Computed values

formula; space group; case; theory; remark; result; expt.
YFe4Al8; I4/mmm; (101) slab; r2SCAN meta-GGA; -; surface energy 1.9 J/m²; -
half-Heusler ZrPdSn; -; -; r2SCAN meta-GGA; -; bulk modulus 129 GPa; -
Bi2TiO5; Cmc21; (100) surface; r2SCAN meta-GGA; -; surface energy 0.8 J/m²; -
strontium nickel tungstate (Sr2NiWO6); I4/m; start: r²SCAN; spin-polarised G0W0@r2SCAN (with r2SCAN+U's spin-orbit coupling added); -; "band gap by G0W0 from r2SCAN with spin-orbit coupling 3.70 eV; splitting of the conduction edge between the spins by G0W0 from r2SCAN with spin-orbit coupling 0.00 eV; margin from the conduction edge up to the lowest empty d level by G0W0 from r2SCAN with spin-orbit coupling 0.00 eV"; -
V8MoCr2; C2/m; (11-1) slab; r2SCAN meta-GGA; -; surface energy 2.8 J/m²; -
Tl2VF6; I4/mmm; -; r2SCAN meta-GGA; the magnetic order is undecided; "largest atomic moment 0.76 μB; magnetisation 0.08 T"; -
CoBe3; I4/mmm; -; r2SCAN meta-GGA; -; bulk modulus 163 GPa; -
magnesium orthosilicate (Mg2SiO4); P-3m1; -; r2SCAN meta-GGA; -; "density 3.20 g/cm³; energy above competing phases 66 meV/atom; cohesive energy 5.79 eV/atom"; Mg2SiO4 (orthorhombic, Pnma): density = 3.21 g/cm³ (298 K)
PuGa5; Immm; -; r2SCAN meta-GGA; -; "density 8.60 g/cm³; energy above competing phases 44 meV/atom; cohesive energy 3.20 eV/atom; states at Fermi level 0.46 per eV per atom"; -
Pb4SnTe5; R-3m; -; r2SCAN+rVV10; -; net magnetic moment 0.0 μB per atom; -
PbZrS3; Pnma; -; HSE06+D3; -; volume 22 Å³ per atom; volume = 23.63 Å³/atom (diffraction)
Ca3In2As4; Pnnm; -; r2SCAN+rVV10; -; theoretical least direct gap 0.66 eV; -
Ca4NH5; Immm; -; r2SCAN+rVV10; -; formation energy -0.8 eV per atom; -
YCo3Ni2; P6/mmm; -; r2SCAN meta-GGA; -; bulk modulus 137 GPa; -
rock-salt ThGe; -; -; r2SCAN meta-GGA; -; "density 8.95 g/cm³; cohesive energy 5.81 eV/atom; states at Fermi level 0.234 per eV per atom"; density = 9.15 g/cm³ (NaCl type, pycnometry)
lithium manganese(III) oxide (LiMnO2); Pmmn; -; PBE0; -; "theoretical least direct gap 4.34 eV; density 4.25 g/cm³; energy above competing phases -48 meV/atom"; density = 4.2 g/cm³ (orthorhombic)